Relaxed structures from a DFT study of Mg on Al's site in AlN (P63mc)

They can include metastable forms and reference structures, such as a clean host or a free molecule. Learned potentials proposed many of the starting structures, and made any amorphous part.

A periodic cell (Al31MgN32, charge -1), relaxed in r2SCAN with forces of up to 0.10 eV/Å left:
64
Lattice="7.7677 2.6908 -4.9791 -1.5535 8.0724 -4.9791 7.7677 2.6908 4.9791" pbc="T T T"
N 4.663 9.87 -8.052
N 7.777 9.864 -8.054
Al 3.114 8.976 -7.461
Al 6.218 8.976 -7.467
N 4.666 6.282 -5.563
N 7.768 6.406 -5.606
N 3.134 8.971 -5.564
N 6.213 8.995 -5.57
N 9.342 8.985 -5.566
N 10.877 11.643 -5.565
Mg 7.775 4.488 -4.992
Al 0.021 7.176 -4.984
Al 3.112 7.178 -4.981
Al 6.224 7.195 -4.984
Al 9.314 7.186 -4.983
Al 4.667 9.875 -4.974
Al 7.777 9.864 -4.98
Al 10.883 9.868 -4.972
Al 12.422 12.563 -4.982
N 1.564 4.489 -3.082
N 4.658 4.489 -3.071
N 10.885 4.485 -3.072
N 3.109 7.179 -3.081
N 6.214 7.183 -3.075
N 9.323 7.18 -3.077
N 12.418 7.188 -3.085
N 4.665 9.861 -3.082
N 7.774 9.857 -3.086
N 10.877 9.873 -3.071
N 13.973 9.876 -3.085
N 7.774 4.488 -2.95
Al 0.002 3.603 -2.483
Al 3.109 3.588 -2.484
Al 6.224 3.596 -2.481
Al 9.322 3.593 -2.477
Al 1.561 6.277 -2.485
Al 4.665 6.282 -2.494
Al 7.77 6.274 -2.479
Al 10.874 6.28 -2.489
Al 3.115 8.971 -2.485
Al 6.22 8.975 -2.487
Al 9.326 8.968 -2.485
Al 12.433 8.973 -2.483
N 1.671 0.834 -0.627
N 3.108 3.588 -0.584
N 6.202 3.589 -0.569
N 9.338 3.584 -0.57
N 13.877 6.221 -0.624
N 4.663 6.283 -0.592
N 7.766 6.294 -0.57
N 10.859 6.276 -0.591
N 6.221 8.972 -0.586
N 9.34 8.95 -0.587
Al 3.12 1.783 -0.002
Al 4.656 4.489 0.001
Al 7.771 4.487 -0.013
Al 10.887 4.486 -0.001
Al 6.213 7.183 0.002
Al 9.323 7.171 0.005
Al 12.422 7.166 -0.004
N 7.772 4.488 1.904
N 10.89 4.493 1.893
Al 6.206 3.588 2.498
Al 9.339 3.583 2.494

A periodic cell (Al31MgN32, charge +1), relaxed in r2SCAN:
64
Lattice="7.7677 2.6908 -4.9791 -1.5535 8.0724 -4.9791 7.7677 2.6908 4.9791" pbc="T T T"
N 4.66 9.867 -8.052
N 7.777 9.866 -8.049
Al 3.113 8.966 -7.467
Al 6.217 8.978 -7.473
N 4.668 6.28 -5.562
N 7.772 6.409 -5.588
N 3.139 8.972 -5.565
N 6.213 8.996 -5.564
N 9.342 8.986 -5.565
N 10.875 11.642 -5.565
Mg 7.774 4.487 -5.027
Al 3.113 7.178 -4.987
Al 6.216 7.199 -4.989
Al 9.325 7.195 -4.989
Al 4.668 9.873 -4.979
Al 7.778 9.861 -4.986
Al 10.881 9.867 -4.976
Al 12.417 12.55 -4.989
N 1.557 4.488 -3.074
N 4.656 4.487 -3.073
N 10.884 4.486 -3.071
N 3.112 7.179 -3.081
N 6.213 7.185 -3.073
N 9.327 7.183 -3.075
N 12.424 7.184 -3.076
N 4.666 9.869 -3.072
N 7.774 9.864 -3.076
N 10.877 9.868 -3.073
N 13.979 9.875 -3.077
N 7.772 4.489 -2.92
Al 0 3.601 -2.484
Al 3.107 3.59 -2.492
Al 6.199 3.582 -2.493
Al 9.343 3.581 -2.482
Al 1.564 6.281 -2.489
Al 4.662 6.281 -2.497
Al 7.77 6.304 -2.489
Al 10.875 6.279 -2.493
Al 3.114 8.968 -2.49
Al 6.218 8.976 -2.492
Al 9.33 8.973 -2.486
Al 12.429 8.975 -2.49
N 1.68 0.83 -0.615
N 3.114 3.59 -0.582
N 6.211 3.593 -0.569
N 9.33 3.586 -0.563
N 13.876 6.217 -0.608
N 4.664 6.28 -0.587
N 7.764 6.286 -0.566
N 10.857 6.274 -0.584
N 9.339 8.949 -0.584
N 6.221 8.971 -0.581
Al 3.134 1.789 -0.007
Al 4.657 4.493 -0.005
Al 7.77 4.488 -0.004
Al 10.888 4.485 -0.009
Al 6.207 7.182 -0.005
Al 9.324 7.174 0
Al 12.413 7.171 -0.01
Al 7.791 9.855 -0.006
N 7.769 4.489 1.92
N 10.885 4.49 1.901
Al 6.206 3.588 2.495
Al 9.333 3.587 2.487

A periodic cell (Al77MgN78, charge -1), relaxed in r2SCAN:
156
Lattice="10.8748 2.6908 4.9791 6.2141 5.3816 -9.9581 -1.5535 8.0724 9.9581" pbc="T T T"
Al 7.762 6.284 -7.449
N 10.874 6.276 -5.559
N 4.644 6.269 -5.54
N 7.781 6.271 -5.538
Al 4.655 4.482 -4.967
Al 7.767 4.485 -4.966
Al 6.212 7.178 -4.999
Al 9.323 7.175 -4.967
Al 12.428 7.175 -4.974
N 4.663 4.481 -3.067
N 7.77 4.48 -3.066
N 6.215 7.176 -3.083
N 9.327 7.176 -3.066
N 12.428 7.175 -3.071
N 15.532 7.17 -3.066
N 7.772 9.866 -3.068
N 10.871 9.869 -3.07
N 13.975 9.867 -3.066
Al 3.104 3.585 -2.479
Al 6.214 3.586 -2.479
Al 4.663 6.279 -2.49
Al 7.767 6.28 -2.492
Al 10.878 6.276 -2.479
Al 13.984 6.278 -2.485
Al 6.214 8.968 -2.489
Al 9.323 8.97 -2.479
Al 12.429 8.972 -2.483
Al 15.54 8.973 -2.471
N 1.67 0.832 -0.617
N 3.109 3.589 -0.58
N 6.216 3.585 -0.582
N 4.664 6.279 -0.586
N 7.767 6.28 -0.591
N 10.877 6.273 -0.581
N 13.98 6.275 -0.587
N 6.215 8.966 -0.584
N 9.325 8.963 -0.582
N 12.425 8.969 -0.583
N 7.783 11.637 -0.577
N 4.663 11.661 -0.579
N 10.879 11.656 -0.579
N 13.983 11.659 -0.578
Al 3.117 1.781 0.007
Al 4.659 4.483 0.005
Al 7.767 4.487 0.004
Al 10.877 4.483 0.028
Al 3.114 7.182 0.006
Al 6.216 7.174 0.005
Al 9.322 7.171 0.004
Al 12.431 7.175 0.006
Al 4.663 9.873 0.006
Al 7.772 9.857 0.009
Al 10.875 9.862 0.011
Al 13.979 9.864 0.013
Al 6.231 12.559 0.007
Al 9.324 12.556 0.008
Al 12.431 12.556 0.009
N 3.114 1.795 1.916
N 1.555 4.491 1.912
N 4.658 4.489 1.905
N 7.758 4.491 1.894
N 10.875 4.483 1.926
N 3.11 7.178 1.906
N 6.212 7.176 1.906
N 9.312 7.179 1.893
N 12.437 7.18 1.895
N 4.66 9.865 1.907
N 7.764 9.864 1.908
N 10.873 9.862 1.911
N 13.981 9.87 1.912
N 6.215 12.553 1.916
N 9.321 12.557 1.911
N 12.426 12.553 1.909
N 15.532 12.558 1.914
N -0.001 1.795 2.045
Al 3.102 3.588 2.495
Al 6.212 3.593 2.502
Al 9.306 3.58 2.513
Al 1.555 6.277 2.496
Al 4.659 6.279 2.5
Al 7.769 6.277 2.499
Al 10.874 6.294 2.512
Al 3.108 8.97 2.497
Al 6.212 8.969 2.499
Al 9.316 8.966 2.502
Al 12.431 8.967 2.503
Al 4.66 11.664 2.495
Al 7.764 11.661 2.498
Al 10.872 11.657 2.498
Al 13.982 11.661 2.501
Al 12.432 14.349 2.504
Al 9.321 14.354 2.498
N 9.205 3.522 4.361
N -0.003 3.608 4.417
N 3.098 3.588 4.399
N 6.183 3.588 4.399
N 1.557 6.283 4.396
N 4.657 6.281 4.4
N 7.762 6.28 4.398
N 10.874 6.41 4.36
N 3.107 8.971 4.395
N 6.211 8.971 4.4
N 9.305 8.99 4.399
N 12.441 8.993 4.4
N 4.66 11.661 4.4
N 7.764 11.663 4.399
N 10.87 11.657 4.396
N 13.984 11.665 4.401
N 12.415 14.327 4.401
Al 1.549 4.49 4.991
Al 4.648 4.486 4.988
Al 7.757 4.47 4.984
Mg 10.874 4.484 4.977
Al 3.105 7.18 4.989
Al 6.216 7.173 4.988
Al 9.327 7.186 4.983
Al 12.42 7.188 4.983
Al 1.553 9.867 4.985
Al 4.658 9.868 4.986
Al 7.762 9.873 4.989
Al 10.872 9.863 4.985
Al 12.423 12.549 4.989
Al 9.319 12.556 4.985
Al 13.967 15.248 4.984
N 0.002 7.165 6.876
N 3.106 7.178 6.89
N 6.211 7.177 6.888
N 9.315 7.179 6.891
N 1.563 9.87 6.874
N 4.664 9.866 6.884
N 7.766 9.869 6.889
N 10.874 9.866 6.887
N 9.321 12.556 6.885
N 12.426 12.552 6.889
Al 1.552 6.278 7.484
Al 4.66 6.279 7.48
Al 7.77 6.276 7.475
Al 10.873 6.274 7.487
Al 0.015 8.961 7.493
Al 3.108 8.974 7.483
Al 6.215 8.969 7.478
Al 9.32 8.966 7.474
Al 7.771 11.661 7.482
Al 10.872 11.657 7.479
N 3.137 8.969 9.38
N 6.222 8.968 9.376
N 9.322 8.972 9.372
N 7.77 11.662 9.379
N 10.873 11.659 9.377
Al 9.32 7.181 9.972
Al 4.673 9.866 9.972
Al 7.773 9.866 9.966
Al 10.876 9.864 9.965
N 4.666 9.869 11.872
N 7.768 9.856 11.855
Al 9.322 8.974 12.46

A periodic cell (Al31MgN32, charge -1), relaxed in HSE06 with forces of up to 0.10 eV/Å left:
64
Lattice="7.7677 2.6908 -4.9791 -1.5535 8.0724 -4.9791 7.7677 2.6908 4.9791" pbc="T T T"
N 4.663 9.87 -8.052
N 7.777 9.864 -8.054
Al 3.114 8.976 -7.461
Al 6.218 8.976 -7.467
N 4.666 6.282 -5.563
N 7.768 6.406 -5.606
N 3.134 8.971 -5.564
N 6.213 8.995 -5.57
N 9.342 8.985 -5.566
N 10.877 11.643 -5.565
Mg 7.775 4.488 -4.992
Al 0.021 7.176 -4.984
Al 3.112 7.178 -4.981
Al 6.224 7.195 -4.984
Al 9.314 7.186 -4.983
Al 4.667 9.875 -4.974
Al 7.777 9.864 -4.98
Al 10.883 9.868 -4.972
Al 12.422 12.563 -4.982
N 1.564 4.489 -3.082
N 4.658 4.489 -3.071
N 10.885 4.485 -3.072
N 3.109 7.179 -3.081
N 6.214 7.183 -3.075
N 9.323 7.18 -3.077
N 12.418 7.188 -3.085
N 4.665 9.861 -3.082
N 7.774 9.857 -3.086
N 10.877 9.873 -3.071
N 13.973 9.876 -3.085
N 7.774 4.488 -2.95
Al 0.002 3.603 -2.483
Al 3.109 3.588 -2.484
Al 6.224 3.596 -2.481
Al 9.322 3.593 -2.477
Al 1.561 6.277 -2.485
Al 4.665 6.282 -2.494
Al 7.77 6.274 -2.479
Al 10.874 6.28 -2.489
Al 3.115 8.971 -2.485
Al 6.22 8.975 -2.487
Al 9.326 8.968 -2.485
Al 12.433 8.973 -2.483
N 1.671 0.834 -0.627
N 3.108 3.588 -0.584
N 6.202 3.589 -0.569
N 9.338 3.584 -0.57
N 13.877 6.221 -0.624
N 4.663 6.283 -0.592
N 7.766 6.294 -0.57
N 10.859 6.276 -0.591
N 6.221 8.972 -0.586
N 9.34 8.95 -0.587
Al 3.12 1.783 -0.002
Al 4.656 4.489 0.001
Al 7.771 4.487 -0.013
Al 10.887 4.486 -0.001
Al 6.213 7.183 0.002
Al 9.323 7.171 0.005
Al 12.422 7.166 -0.004
N 7.772 4.488 1.904
N 10.89 4.493 1.893
Al 6.206 3.588 2.498
Al 9.339 3.583 2.494

A periodic cell (Al31MgN32, net moment 1 μB), relaxed in HSE06 with forces of up to 0.10 eV/Å left:
64
Lattice="7.7677 2.6908 -4.9791 -1.5535 8.0724 -4.9791 7.7677 2.6908 4.9791" pbc="T T T"
N 4.663 9.866 -8.061
N 7.777 9.86 -8.059
Al 3.113 8.967 -7.469
Al 6.219 8.972 -7.471
N 4.667 6.281 -5.568
N 7.77 6.411 -5.584
N 3.137 8.97 -5.573
N 6.213 8.997 -5.576
N 9.345 8.991 -5.574
N 10.873 11.639 -5.575
Mg 7.772 4.488 -5.086
Al 3.115 7.177 -4.981
Al 6.215 7.204 -4.987
Al 9.326 7.2 -4.987
Al 4.669 9.869 -4.979
Al 7.778 9.858 -4.985
Al 10.883 9.868 -4.971
Al 12.415 12.549 -4.987
N 1.556 4.486 -3.087
N 4.645 4.489 -3.079
N 10.89 4.488 -3.079
N 3.112 7.178 -3.081
N 6.209 7.195 -3.079
N 9.329 7.182 -3.082
N 12.427 7.184 -3.087
N 4.667 9.873 -3.087
N 7.777 9.867 -3.089
N 10.88 9.869 -3.072
N 13.98 9.872 -3.088
N 7.772 4.488 -2.873
Al 0.001 3.613 -2.475
Al 3.097 3.583 -2.49
Al 6.154 3.561 -2.479
Al 9.387 3.556 -2.475
Al 1.564 6.274 -2.491
Al 4.664 6.283 -2.495
Al 10.881 6.282 -2.491
Al 7.767 6.354 -2.478
Al 3.122 8.971 -2.492
Al 6.219 8.989 -2.491
Al 9.331 8.974 -2.489
Al 12.435 8.972 -2.488
N 1.673 0.833 -0.607
N 3.11 3.588 -0.591
N 6.215 3.599 -0.581
N 9.325 3.591 -0.579
N 13.873 6.218 -0.605
N 4.664 6.282 -0.596
N 7.763 6.281 -0.58
N 10.856 6.275 -0.595
N 6.22 8.976 -0.592
N 9.341 8.952 -0.594
Al 3.135 1.787 -0.007
Al 4.651 4.496 -0.002
Al 7.771 4.488 0.019
Al 10.892 4.489 -0.006
Al 6.204 7.188 -0.003
Al 9.328 7.175 -0.001
Al 12.41 7.171 -0.008
Al 7.792 9.854 -0.007
N 7.769 4.49 1.929
N 10.884 4.486 1.89
Al 6.198 3.584 2.504
Al 9.342 3.582 2.499

A periodic cell (Al31MgN32, charge -1), relaxed in DD-RSH-CAM:
64
Lattice="7.7677 2.6908 -4.9791 -1.5535 8.0724 -4.9791 7.7677 2.6908 4.9791" pbc="T T T"
N 4.662 9.871 -8.058
N 7.776 9.867 -8.052
Al 3.115 8.974 -7.465
Al 6.217 8.979 -7.468
N 4.667 6.281 -5.563
N 7.771 6.412 -5.608
N 3.137 8.97 -5.568
N 6.213 8.995 -5.57
N 9.343 8.986 -5.568
N 10.874 11.641 -5.569
Mg 7.771 4.488 -4.989
Al 0.022 7.18 -4.983
Al 3.113 7.177 -4.982
Al 6.228 7.194 -4.985
Al 9.316 7.189 -4.986
Al 4.668 9.875 -4.975
Al 7.778 9.864 -4.979
Al 10.882 9.867 -4.974
Al 12.416 12.565 -4.987
N 1.567 4.493 -3.083
N 4.662 4.487 -3.076
N 10.883 4.485 -3.075
N 3.114 7.177 -3.082
N 6.217 7.181 -3.075
N 9.322 7.179 -3.078
N 12.419 7.186 -3.085
N 4.666 9.859 -3.084
N 7.772 9.857 -3.087
N 10.877 9.869 -3.072
N 13.971 9.878 -3.085
N 7.772 4.488 -2.94
Al 0.003 3.608 -2.48
Al 3.111 3.589 -2.488
Al 6.226 3.595 -2.474
Al 9.319 3.595 -2.471
Al 1.562 6.282 -2.487
Al 4.669 6.278 -2.493
Al 7.771 6.272 -2.472
Al 10.874 6.279 -2.489
Al 3.114 8.97 -2.487
Al 6.219 8.972 -2.487
Al 9.324 8.967 -2.485
Al 12.433 8.971 -2.483
N 1.672 0.833 -0.63
N 3.11 3.587 -0.587
N 6.204 3.59 -0.564
N 9.337 3.583 -0.564
N 13.872 6.219 -0.629
N 4.666 6.282 -0.591
N 7.764 6.296 -0.564
N 10.854 6.275 -0.591
N 6.219 8.977 -0.587
N 9.338 8.953 -0.588
Al 3.12 1.779 -0.006
Al 4.656 4.488 0.003
Al 7.771 4.489 -0.005
Al 10.886 4.485 -0.001
Al 6.213 7.188 0.003
Al 9.322 7.175 0.006
Al 12.421 7.162 -0.008
N 7.77 4.489 1.913
N 10.891 4.493 1.892
Al 6.204 3.583 2.498
Al 9.341 3.582 2.497

A periodic cell (Al31MgN32, net moment 1 μB), relaxed in DD-RSH-CAM with forces of up to 0.12 eV/Å left:
64
Lattice="7.7677 2.6908 -4.9791 -1.5535 8.0724 -4.9791 7.7677 2.6908 4.9791" pbc="T T T"
N 4.659 9.863 -8.062
N 7.78 9.859 -8.057
Al 6.218 8.976 -7.468
N 4.668 6.28 -5.568
N 7.77 6.413 -5.591
N 3.139 8.973 -5.571
N 6.214 8.996 -5.573
N 9.339 8.988 -5.573
N 10.872 11.644 -5.573
Mg 7.773 4.488 -5.126
Al 3.114 7.177 -4.988
Al 6.217 7.202 -4.988
Al 9.324 7.197 -4.989
Al 4.672 9.871 -4.977
Al 7.776 9.86 -4.98
Al 10.879 9.869 -4.981
Al 12.416 12.553 -4.989
N 1.557 4.487 -3.086
N 4.65 4.49 -3.079
N 10.893 4.486 -3.078
N 3.112 7.179 -3.089
N 6.21 7.191 -3.079
N 9.328 7.188 -3.083
N 12.42 7.185 -3.086
N 4.665 9.871 -3.086
N 7.774 9.86 -3.086
N 10.882 9.869 -3.082
N 13.975 9.878 -3.086
N 7.772 4.488 -2.854
Al 6.142 3.549 -2.47
Al 9.402 3.547 -2.467
Al -0.002 3.616 -2.481
Al 3.098 3.588 -2.489
Al 1.57 6.272 -2.489
Al 4.66 6.285 -2.493
Al 10.876 6.281 -2.49
Al 7.77 6.369 -2.47
Al 3.126 8.967 -2.489
Al 6.214 8.987 -2.488
Al 9.335 8.979 -2.488
Al 12.433 8.973 -2.487
Al 10.878 11.653 -2.488
N 1.676 0.832 -0.612
N 3.112 3.589 -0.59
N 6.215 3.598 -0.582
N 9.325 3.592 -0.58
N 13.871 6.218 -0.612
N 4.664 6.283 -0.595
N 7.764 6.282 -0.582
N 10.857 6.275 -0.595
N 9.338 8.948 -0.593
N 6.221 8.973 -0.59
Al 3.133 1.785 -0.008
Al 4.653 4.497 0.002
Al 7.77 4.489 0.022
Al 10.89 4.49 -0.001
Al 6.205 7.185 0.002
Al 9.329 7.173 0.002
Al 12.412 7.169 -0.009
Al 7.793 9.858 -0.008
N 7.772 4.489 1.931
N 10.889 4.491 1.893
Al 6.194 3.584 2.498
Al 9.349 3.577 2.497

A periodic cell (Al31MgN32, charge +1, net moment 2 μB), relaxed in HSE06 with forces of up to 0.13 eV/Å left:
64
Lattice="7.7677 2.6908 -4.9791 -1.5535 8.0724 -4.9791 7.7677 2.6908 4.9791" pbc="T T T"
N 4.668 9.869 -8.054
N 7.784 9.859 -8.055
Al 3.108 8.965 -7.464
Al 6.231 8.975 -7.462
N 4.669 6.288 -5.566
N 7.759 6.41 -5.59
N 3.14 8.976 -5.571
N 6.216 8.993 -5.571
N 9.337 8.989 -5.574
N 10.879 11.663 -5.579
Mg 7.814 4.5 -5.052
Al 4.591 4.525 -4.957
Al 0.039 7.158 -4.98
Al 3.108 7.183 -4.985
Al 6.206 7.211 -4.974
Al 9.338 7.196 -4.977
Al 4.675 9.871 -4.983
Al 7.775 9.863 -4.98
Al 10.886 9.863 -4.973
Al 12.446 12.488 -4.951
N 1.558 4.482 -3.082
N 4.659 4.493 -3.074
N 10.894 4.493 -3.079
N 3.114 7.179 -3.086
N 6.212 7.194 -3.073
N 9.329 7.187 -3.079
N 12.419 7.188 -3.09
N 4.667 9.869 -3.088
N 7.777 9.863 -3.088
N 10.888 9.874 -3.081
N 13.98 9.878 -3.087
N 7.771 4.488 -2.891
Al -0.004 3.613 -2.492
Al 3.1 3.586 -2.481
Al 6.161 3.561 -2.461
Al 9.391 3.556 -2.478
Al 1.572 6.273 -2.493
Al 4.664 6.293 -2.486
Al 10.876 6.283 -2.494
Al 7.771 6.351 -2.477
Al 3.122 8.968 -2.503
Al 6.223 8.988 -2.49
Al 9.338 8.982 -2.489
Al 12.436 8.978 -2.489
N 1.666 0.827 -0.61
N 3.115 3.589 -0.584
N 6.217 3.602 -0.574
N 9.33 3.594 -0.581
N 13.813 6.188 -0.65
N 4.668 6.289 -0.592
N 7.773 6.278 -0.581
N 10.865 6.27 -0.594
N 9.345 8.947 -0.594
N 6.234 8.973 -0.588
Al 3.135 1.787 -0.004
Al 4.652 4.505 -0.005
Al 7.778 4.489 0.012
Al 10.888 4.49 0.004
Al 6.215 7.18 0
Al 9.327 7.178 0.003
N 7.779 4.491 1.933
N 10.886 4.492 1.896
Al 6.202 3.591 2.406
Al 9.349 3.573 2.493

A periodic cell (Al31MgN32, charge +1, net moment 2 μB), relaxed in DD-RSH-CAM with forces of up to 0.14 eV/Å left:
64
Lattice="7.7677 2.6908 -4.9791 -1.5535 8.0724 -4.9791 7.7677 2.6908 4.9791" pbc="T T T"
N 4.671 9.871 -8.054
N 7.785 9.859 -8.057
Al 3.109 8.966 -7.464
Al 6.233 8.973 -7.46
N 4.669 6.291 -5.566
N 7.758 6.406 -5.588
N 3.14 8.976 -5.572
N 6.214 8.994 -5.571
N 9.339 8.991 -5.575
N 10.881 11.663 -5.579
Mg 7.829 4.509 -5.083
Al 4.579 4.535 -4.952
Al 0.042 7.157 -4.98
Al 3.108 7.185 -4.982
Al 6.211 7.211 -4.976
Al 9.33 7.2 -4.981
Al 4.675 9.869 -4.981
Al 7.775 9.861 -4.981
Al 10.882 9.865 -4.974
Al 12.444 12.47 -4.947
N 1.561 4.481 -3.085
N 4.659 4.491 -3.074
N 10.895 4.493 -3.079
N 3.116 7.177 -3.083
N 6.212 7.196 -3.074
N 9.328 7.186 -3.081
N 12.417 7.189 -3.091
N 4.666 9.867 -3.088
N 7.779 9.863 -3.09
N 10.887 9.875 -3.079
N 13.98 9.879 -3.088
N 7.772 4.487 -2.875
Al 9.403 3.549 -2.47
Al -0.002 3.621 -2.486
Al 3.098 3.584 -2.478
Al 1.572 6.271 -2.492
Al 4.667 6.294 -2.484
Al 10.874 6.284 -2.494
Al 7.77 6.364 -2.47
Al 3.123 8.966 -2.502
Al 6.224 8.99 -2.491
Al 9.338 8.98 -2.491
Al 12.437 8.98 -2.49
Al 6.15 3.556 -2.449
N 13.796 6.177 -0.66
N 1.667 0.824 -0.612
N 3.112 3.589 -0.583
N 6.215 3.603 -0.57
N 9.331 3.594 -0.581
N 4.667 6.291 -0.592
N 7.774 6.278 -0.581
N 10.87 6.271 -0.594
N 9.347 8.947 -0.596
N 6.235 8.973 -0.589
Al 3.135 1.785 -0.005
Al 4.647 4.507 -0.004
Al 7.78 4.489 0.016
Al 10.889 4.49 0.005
Al 6.216 7.179 0.001
Al 9.329 7.178 0.003
N 7.778 4.494 1.937
N 10.887 4.492 1.894
Al 6.201 3.59 2.385
Al 9.353 3.571 2.493
